Formula	Symmetry	Case	Method	Remark	Calculated band gap [eV]	experimental value
Ir3Ti4	#148	-	hybrid DFT (HSE06)	-	0.00	-
Ge3Sn5	Fmm2	-	DFT (r2SCAN)	-	0.00	-
NbHfAlO6	#102	(100) facet, 7.0 Å thick film	hybrid DFT (HSE06)	-	4.07	-
MgSrGe	#62	-	hybrid DFT (HSE06)	-	0.39	-
Zr2SbP	P63/mmc	(11-20) surface, 9.5 Å film	BEEF-vdW	-	0.00	-
Sn6Rh4Ba	#121	-	hybrid DFT (HSE06)	-	0.00	-
AsP	#10	-	HSE06+D3(BJ)	-	0.00	P0.5As0.5 (alloy, Cmce): band gap = 0.26 eV (absorption edge from polarised infrared reflection)
InSc2S	#166	(11-20) facet, 7.1 Å thick film	DFT (PBEsol)	-	0.00	-
CaPS3	#148	nanosheet, 3-layer	HISS	-	4.41	-
Fe3Y2Si	#194	(10-10) facet, 13.2 Å thick film	DFT (PBEsol)	-	0.00	-
RuMoGe	#187	(11-20) facet, 6.3 Å thick film	rev-vdW-DF2	-	0.00	-
cubic spinel Zn2GeO4	-	-	mBJ	-	3.51	Zn2GeO4 (R-3): band gap = 4.68 eV
Mn3TaTi2	#123	(110) facet, 8.4 Å thick film	DFT (r2SCAN)	doubtful	0.00	-
BiScSr2O6	#14	(010) facet, 5.8 Å thick film	DFT (r2SCAN)	-	1.76	-
In2SiS3	#2	nanosheet, 3-layer	HISS	doubtful: the k-points may have missed a band edge, or a crossing of bands	2.55	-
Ca3SiO	#74	-	revTPSS	doubtful: the gap is so narrow that the bands may be crossed or inverted	0.14	band gap = 0.87 eV (powder, diffuse reflectance)